Computed values

- monoclinic bismuth dioxide (C2/c, no. 15): DFT-HSE06 calculated Eg^dir 2.34 eV, bandgap calculated with spin–orbit coupling (SOC) 2.21 eV, crystallographic density Dx 8.94 g cm⁻³; vs measured: optical gap 2.0 eV (at an unstated temperature)
- tetragonal lithium aluminate (I-42d, no. 122): r2SCAN+U crystallographic density Dx 2.72 g cm⁻³; vs measured: LiAlO2 (phase not stated): density 2.554 g/cm³
- tetragonal Ge1 Hf1 O8 Zr2 (I-42m, no. 121): DFT-HSE06 calculated VBM–CBM gap 5.78 eV
- orthorhombic Li17 Mn1 N6 (Immm, no. 71): DFT-r2SCAN B0 57 GPa
- tetragonal Ir1 Mg2 (I4/mmm, no. 139): DFT-r2SCAN V/N 16.5 A^3/atom
- cubic Al6 Mg4 O12 S1 (I-43m, no. 217): DFT-r2SCAN calculated VBM–CBM gap 4.78 eV
- Bi4Nb4O15Cl2 (P-1): r2SCAN+D4 magnetization M 0.00 μ_B/atom
- Zr37N38 (R-3): DFT-r2SCAN calculated VBM–CBM gap 0.00 eV
- In7Ga5S18 (Cm): r2SCAN+rVV10 magnetization M 0.00 μ_B/atom
- triclinic As7 Cs7 S15 Si1 (P1, no. 1): r2SCAN+rVV10 V/N 31.5 A^3/atom
- Ba4Au2Br (R-3m), (0001) surface: r2SCAN+rVV10 γ_surf 0.24 J/m²
- tetragonal Ba1 Ni1 S2 Se2 Sn1 (P4/nbm, no. 125): DFT-r2SCAN V/N 28.8 A^3/atom
- Li3Zn2Be2Al3S10 (P21), (101) surface: DFT-r2SCAN γ_surf 0.51 J/m²
- triclinic ordered In0.5Ga1.5O3 (P-1, no. 2), H(i): derived from HSE06, and from a hydrogen-like model (on r2SCAN's band mass), and from the study of a defect (r2SCAN, against HSE06's band edges) H⁺ formation energy at the hydrogen donor level 1.45 eV
- triclinic Cd7 In1 P16 (P1, no. 1): r2SCANh calculated VBM–CBM gap 0.78 eV
- monoclinic Ge1 Se3 Tb1 (P21/c, no. 14): r2SCAN+D4 shear modulus 34 GPa, modulus of elasticity 82 GPa
- hexagonal Co1 Ru3 (P-6m2, no. 187): DFT-r2SCAN B0 291 GPa
- hexagonal H1 Se1 Tb1 (P-6m2, no. 187): DFT-HSE06 (remark: 4f levels left out) calculated VBM–CBM gap 2.26 eV
- orthorhombic Ba2 Mg1 Te3 (Pnma, no. 62): DFT-r2SCAN shallow-donor binding energy in the hydrogenic effective-mass approximation 54.5 meV, effective Bohr radius of a hydrogenic donor 11.5 Å, total (electronic + ionic) dielectric constant ε0 for screening of a point charge 11.9
- monoclinic Ca3 Ge1 S2 Se2 (Cm, no. 8): r2SCAN+rVV10 V/N 24.1 A^3/atom
- rhombohedral Ba2 Cu4 La1 (R-3m, no. 166): r2SCAN+rVV10 B0 28 GPa
- SiTeS (P21/c), (100) surface: r2SCAN+rVV10 γ_surf 0.11 J/m²
- Cd15Zn16AlPTe31 (Cm): HSEsol V/N 30.4 A^3/atom
- orthorhombic Br1 Lu1 Te1 (Pmmn, no. 59), Se(Br): the study of a defect (r2SCAN+rVV10, against HSE06's band edges, with one trapped carrier's self-interaction removed) E_f(defect) at EF = (EV + EC)/2 for the most favorable chemical potentials 0.49 eV